formula, space group, system, functional, remark, calculated VBM–CBM gap [eV], experiment
orthorhombic In4TlI5, "Immm, orthorhombic", "(100) facet, 9.6 Å thin film", r2SCAN meta-GGA, -, 2.4, -
HgSbTeI, Cm, "(010) surface, 4.2 Å film", HISS, -, 2.5, -
tetragonal Cu2PtCo, "I4/mmm, tetragonal", "(100) facet, 3.6 Å thin film", AM05, -, 0.0, -
monoclinic RbCs3TeSSe4, "Cm, monoclinic", -, MS0, -, 1.4, -
tetragonal ScRbO2, "I-42d, tetragonal", "(110) facet, 10.5 Å thin film", HISS, -, 4.6, -
monoclinic Ag2CeK2S4, "C2/m, monoclinic", -, r2SCAN meta-GGA, -, 0.5, -
trigonal HgCdMg2Te4, "P3m1, trigonal", -, r²SCAN+D3(BJ)+SOC, -, 0.7, -
cubic Pd2Si, "Fm-3m, cubic", "(110) facet, 12.0 Å thin film", HISS, -, 0.0, "bulk Pd2Si (P-62m): band gap = 0 eV (a metal, no gap)"
tetragonal WGe2, "I4/mmm, tetragonal", "(101) facet, 12.3 Å thin film", HSEsol, -, 0.0, -
CrNi2, I4/mmm, "(001) surface, 5.3 Å film", HISS, -, 0.0, -
tetragonal Co2ErSi2, "I4/mmm, tetragonal", -, HISS, -, 0.0, -
monoclinic Mo2W3Ge2Si8, "C2/m, monoclinic", "(110) facet, 7.8 Å thin film", HSE06 hybrid DFT, -, 0.0, -
cubic Zn6Ru, "Fm-3m, cubic", -, HSE06 hybrid DFT, -, 0.0, -
tetragonal ZnIr4Nb3, "P4/mmm, tetragonal", "(110) facet, 4.0 Å thin film", HSE12, -, 0.0, -
monoclinic LaSrO4, "Cm, monoclinic", "(010) facet, 10.1 Å thin film", HSE06 hybrid DFT, -, 0.0, -
LaSi, -, "(001) film, thickness t ≈ 12 Å", DFT (PBEsol), -, 0.0, -
orthorhombic GaVO3, "Cmcm, orthorhombic", "(010) facet, 12.1 Å thin film", DFT (PBEsol), not the ground state, 0.0, -
Ca2PdAl3, P63/mmc, "(10-10) surface, 14.5 Å film", vdW-DF3-opt2, -, 0.0, -
Cs2PbGeSb2, Cm, -, DFT (PBEsol), -, 0.3, -
rhombohedral HfSeHBr, "R3m, rhombohedral", "sheet, 3-layer stack", HISS+SOC, -, 0.4, -
Zr2CS MAX phase, "P6_3/mmc, hexagonal", "(11-20) facet, 5.1 Å thin film", DFT (PBEsol), -, 0.0, "bulk Zr2CS (211 MAX phase, hexagonal, P63/mmc): band gap = 0 eV (metallic, no gap)"
rhombohedral Pb4S2SeTe, "R-3m, rhombohedral", "(10-10) facet, 5.0 Å thin film", HSE06 hybrid DFT, -, 1.5, -
monoclinic SnGeSe2, "P2_1/m, monoclinic", "sheet, thickness 1 layer", HSE06 hybrid DFT, -, 1.6, -
tetragonal BiCu2O4, "I4_1/a, tetragonal", -, PBEsol+DMFT, -, 0.0, -
tetragonal BaHAt, "P4/nmm, tetragonal", -, HSEsol, -, 3.4, -
rhombohedral USrO4, "R-3m, rhombohedral", "(11-20) facet, 7.8 Å thin film", DFT (PBEsol), -, 2.0, -
Pd5Ni, P4/mmm, -, DFT (PBEsol), -, 0.0, -
GaNi2Y, -, "(11-20) film, film thickness ~12 Å, plane indexed on the ordered lattice, In replacing the outermost Ga atoms", DFT (PBEsol), -, 0.0, -
rhombohedral YSiO, "R-3m, rhombohedral", "(11-20) facet, 9.4 Å thin film", HISS, -, 0.0, -
tetragonal Al4CoSc2Ge2, "I4/mmm, tetragonal", "(100) facet, 4.0 Å thin film", HISS, -, 0.0, -
orthorhombic Cd2Zn2S3Se, "Pmm2, orthorhombic", -, HSEsol, -, 2.2, -
BeGeN2, -, "(110) film, film thickness ~7 Å, plane indexed on the ordered lattice, Cd replacing the outermost Be atoms", rVV10, -, 0.4, -